Superconducting temperature: calculated and measured

### ThB6 (Pm-3m)
| source | value | notes |
|---|---|---|
| anisotropic Eliashberg theory in PBEsol | 0 K | calculated |
| isotropic Eliashberg theory in r2SCAN | 0.1 K | calculated |
| anisotropic Eliashberg theory in r2SCAN | 0.1 K | calculated |
| isotropic Eliashberg theory in PBEsol | 0 K | calculated |
| expt. | 0.74 K | - |

### Cr3Si-type Mo3Al
| source | value | notes |
|---|---|---|
| isotropic Eliashberg theory in PBEsol | 0 K | calculated |
| r2SCAN | 0 K | calculated |
| anisotropic Eliashberg theory in PBEsol | 0 K | calculated |
| expt. | 0.58 K | - |

### hexagonal Laves phase ZrAl2
| source | value | notes |
|---|---|---|
| r2SCAN | 0 K | calculated |
| expt. | 0.3 K | - |

### AgMo6S8 Chevrel phase
| source | value | notes |
|---|---|---|
| anisotropic Eliashberg theory in PBEsol | 6.5 K | calculated |
| isotropic Eliashberg theory in PBEsol | 6.6 K | calculated |
| expt. | 8.5 K | Chevrel |
| expt. | 9 K | Chevrel phase |

### michenerite (BiPdTe)
| source | value | notes |
|---|---|---|
| isotropic Eliashberg theory in PBEsol | 0.2 K | calculated |
| anisotropic Eliashberg theory in PBEsol | 0.2 K | calculated |
| expt. | 1.2 K | cobaltite type, approximate |

### AuTl2 (I4/mcm)
| source | value | notes |
|---|---|---|
| isotropic Eliashberg theory in r2SCAN | 2.7 K | calculated |
| isotropic Eliashberg theory in PBEsol | 2.1 K | calculated |
| anisotropic Eliashberg theory in PBEsol | 2.1 K | calculated |
| anisotropic Eliashberg theory in r2SCAN | 2.7 K | calculated |
| expt. | 4.2 K | C16 |

### pyrite-type PdSb2
| source | value | notes |
|---|---|---|
| isotropic Eliashberg theory in r2SCAN | 0 K | calculated |
| isotropic Eliashberg theory in PBEsol | 0 K | calculated |
| anisotropic Eliashberg theory in PBEsol | 0 K | calculated |
| PBEsol + spin-orbit coupling | 0 K | calculated |
| anisotropic Eliashberg theory in r2SCAN | 0 K | calculated |
| r2SCAN | 0 K | calculated |
| expt. | 1.25 K | - |

### rock-salt ZrN (Fm-3m)
| source | value | notes |
|---|---|---|
| r2SCAN, by McMillan's formula | 15 K | calculated |
| r2SCAN | 14 K | calculated |
| anisotropic Eliashberg theory in r2SCAN | 14.3 K | calculated |
| isotropic Eliashberg theory in PBEsol | 8.4 K | calculated |
| isotropic Eliashberg theory in r2SCAN | 13.6 K | calculated |
| anisotropic Eliashberg theory in PBEsol | 8.9 K | calculated |
| r2SCAN, by Allen and Dynes formula | 15 K | calculated |
| expt. | 10.7 K | B1, NaCl type |
| expt. | 10 K | - |
| expt. | 9.8 K | B1 (NaCl), maximum reported, may be off-stoichiometric |

### C16 Zr2Ni (I4/mcm)
| source | value | notes |
|---|---|---|
| r2SCAN | 4.4 K | calculated |
| anisotropic Eliashberg theory in r2SCAN | 4.6 K | calculated |
| isotropic Eliashberg theory in r2SCAN | 4.4 K | calculated |
| r2SCAN, by Allen and Dynes formula | 5 K | calculated |
| anisotropic Eliashberg theory in PBEsol | 5.4 K | calculated |
| isotropic Eliashberg theory in PBEsol | 5 K | calculated |
| r2SCAN, by McMillan's formula | 4.8 K | calculated |
| expt. | 1.52 K | - |
| expt. | 1.6 K | - |

### hexagonal Pd2As
| source | value | notes |
|---|---|---|
| isotropic Eliashberg theory in PBEsol | 3.1 K | calculated |
| anisotropic Eliashberg theory in PBEsol | 3.2 K | calculated |
| expt. | 1.7 K | Fe2P type (C22), high-temperature phase |
| expt. | 1.71 K | C22, quenched |

### CaPt3P (P4/nmm)
| source | value | notes |
|---|---|---|
| r2SCAN, by Allen and Dynes formula | 8.1 K | calculated |
| PBEsol + spin-orbit coupling, by Allen and Dynes formula | 4.9 K | calculated |
| PBEsol + spin-orbit coupling | 4.4 K | calculated |
| r2SCAN, by McMillan's formula | 7.5 K | calculated |
| PBEsol + spin-orbit coupling, by McMillan's formula | 4.7 K | calculated |
| r2SCAN | 7.5 K | calculated |
| expt. | 6.6 K | antiperovskite-based tetragonal |

### C15 LaMg2
| source | value | notes |
|---|---|---|
| r2SCAN, by McMillan's formula | 1.1 K | calculated |
| r2SCAN, by Allen and Dynes formula | 1.1 K | calculated |
| isotropic Eliashberg theory in r2SCAN | 1 K | calculated |
| anisotropic Eliashberg theory in r2SCAN | 1 K | calculated |
| r2SCAN | 0.97 K | calculated |
| expt. | 1.05 K | C15 |